Formula, Symmetry, Case, Functional, ΔH_f [eV atom⁻¹], measured
AuSb₈, P1̄, -, r2SCAN meta-GGA, 0.02, -
BeGeF₆, R3̄, -, r2SCAN+U, -2.88, -
Ba₂RhH₄, I4/mmm, -, r2SCAN+rVV10, -0.48, -
CaCd(SeCN)₄, I4̄, -, r2SCAN meta-GGA, -0.11, -
BaBiO₂Cl, Cmcm, -, r2SCAN+rVV10, -2.31, -
LiInHfBr6, R3, -, r2SCAN meta-GGA, -1.44, -
Sr₂CuSbI₂, R3m, -, r2SCAN+rVV10, -1.36, -
K₄Po₃, P6₃/mmc, -, r2SCAN+rVV10, -0.91, -
AgBr, Cmcm, -, r2SCAN+rVV10, -0.42, AgBr (II): formation enthalpy -23.78 kcal/mol (298 K)
SrPd₂As₂, I4/mmm, -, r2SCAN+rVV10, -0.85, -
BaAuSeF, Cmme, -, r2SCAN+rVV10, -2.25, -
LiMoO₂(AsO₄), Pna2₁, -, r2SCAN meta-GGA, -1.84, -
KCa₇, Fm3̄m, -, r2SCAN meta-GGA, 0.09, -
LaTiN₂, R3̄m, -, r2SCAN+rVV10, -1.63, -
CdSb₂Br₂, P3̄m1, spin-unpolarized, rev-vdW-DF2, -0.48, -
D023 ZrAl₃, -, -, r2SCAN meta-GGA, -0.53, "formation enthalpy -206.4 kJ/mol (D023 tetragonal (tI16), 298 K, solution calorimetry in liquid Al)"
LaTeF, P6₃/mmc, -, r2SCAN+rVV10, -3.09, -
cubic NaTaO₃, Pm3̄m, -, rev-vdW-DF2, -2.77, "NaTaO3 (orthorhombic perovskite, Pnma): formation enthalpy -1378 kJ/mol (powder, 298 K, oxide melt solution calorimetry with thermochemical cycle)"
Bi2ZrS5, C2/m, -, r2SCAN+rVV10, -0.89, -
RbAu₃Ga₂, Pnma, -, r2SCAN meta-GGA, -0.36, -
tetragonal LaBiOS₂, -, -, rev-vdW-DF2, -1.87, -
PrNi₂Si₂, I4/mmm, -, r2SCAN meta-GGA, -0.80, -
K₂(NH₃)H₂, Cm, -, rev-vdW-DF2, -0.27, -
LaSn, Cmcm, -, r2SCAN meta-GGA, -0.91, -
Re4Tc, R-3m, -, r2SCAN meta-GGA, 0.00, -
YNi₂Zn₃, P6/mmm, -, r2SCAN+rVV10, -0.40, -
K₃Be₄(P₃O₁₀)(PO₄)₂, P2₁2₁2, -, r2SCAN+rVV10, -2.66, -
PaN, Fm3̄m, -, r2SCAN meta-GGA, -1.78, -
LiHS, Ama2, -, r2SCAN+rVV10, -0.87, LiHS (phase not stated): formation enthalpy -254.4 kJ/mol
PbUO2F4, C2/m, -, r2SCAN meta-GGA, -3.15, -
Lu2PbC, P63/mmc, -, r2SCAN+rVV10, -0.71, -
Pd2HgTl, Fm-3m, -, r2SCAN meta-GGA, -0.17, -